First-principles data

orthorhombic ordered Si0.5Ge0.5 (Pmma) / GGA-PBEsol / volume: 21.3 Å³/atom
hexagonal ordered Ti2Sn0.5Si0.5C (P-6m2), ε_[11-20] = -1%, uniaxial / r²SCAN+D3(BJ)-ATM / volume: 13.6 Å³/atom
PuRh3 (Pm-3m) / SevenNet-l3i5 (machine-learned potential) / volume: 16.0 Å³/atom [experiment: volume 16.11 Å³/atom (diffraction)]
tetragonal LaAu2Cd2 (I4/mmm) / AM05 / volume: 22.5 Å³/atom